DFT results

formula; symmetry; case; theory; remark; result; experimental value
Sr₂HfTiO₆; Pmm2, No. 25; -; SevenNet-0 (machine-learned potential); -; lowest optical phonon at the zone centre (negative if imaginary) -146.4 cm⁻¹; -
Sb₂FeGaO₆; R3, No. 146; (0001)-plane biaxial strain: -3%; DFT (PBEsol); -; volume 11.9 Å³/atom; -
wurtzite cadmium sulfide; -; -; DFT (PBEsol); -; volume 24.9 Å³/atom; volume = 25.12 Å³/atom (diffraction)
MgAlSi; P4/nmm, No. 129; -; DFT (r2SCAN); without LO-TO splitting; highest zone-center phonon frequency 360 cm-1; -
Ca₂HgSb; Fm3̄m, No. 225; -; DFT-LDA; -; "elastic constant C44 31.06 GPa; Poisson's ratio (Hill average) 0.353; longitudinal speed of sound in a polycrystal 3.347 km/s; transverse speed of sound in a polycrystal 1.595 km/s; elastic Debye temperature 182.1 K"; -
InSe (indium monoselenide); -; 2D form; DFT-LDA; -; theoretical smallest direct gap 1.815 eV; -
ZrTiCo₂Bi₂; P4̄m2, No. 115; -; DFT (r2SCAN); doubtful; static dielectric constant 31.3; -
Hf2N2O; Cc; -; hybrid DFT (HSE06); -; theoretical band gap 3.55 eV; -
Ti₃Mo₃Al₂C₄; P3̄m1, No. 164; -; DFT (r2SCAN); -; volume 12.5 Å³/atom; -
NbTa3Si4; Pmmm; at 20 GPa; DFT (PBE); -; density of states within about 0.2 eV of the Fermi level 0.392 states/eV per atom; -
NaYO₂ (sodium yttrium oxide); R3̄m, No. 166; -; DFT (PBEsol); -; formation energy -2.97 eV/atom; -
KLaSn₂O₆; P4/mmm, No. 123; under uniaxial strain of -1.5% in the [001] direction; DFT (PBEsol); -; mean electron effective mass 0.21 m_e; -
GaAlO₃; R3c, No. 161; (0001) biaxial strain, ε_∥ = -3%, ε_⊥ = 0; PBE+D3; -; hole mass (harmonic mean over directions) 1.429 m_e; -
GaRu2Al; Fm-3m; on the lattice of GaNi2Al; DFT (r2SCAN); -; "density of states within about 0.2 eV of the Fermi level 0.668 states/eV per atom; mean Fermi velocity 5.931 10⁵ m/s; shear modulus (Hill average) 168.3 GPa; Young's modulus (Hill average) 440.1 GPa; elastic constant C11 546.8 GPa; elastic constant C12 298.4 GPa"; -
Si₃Ge₃N₈; Pm, No. 6; (010) biaxial strain, ε_∥ = +2.25%, ε_⊥ = 0; DFT (PBEsol); -; "mean distance to the nearest neighbour 1.793 Å; shortest distance from Si to its first shell of neighbours 1.754 Å; longest distance from Si to its first shell of neighbours 1.795 Å"; -
Co₃PtGeSi₃; R3, No. 146; (112̄0) biaxial strain, ε_∥ = +1.5%, ε_⊥ = 0; DFT (PBE); -; "density of states within about 0.2 eV of the Fermi level 0.474 states/eV per atom; mean in-plane stress, positive in tension 5.718 GPa"; -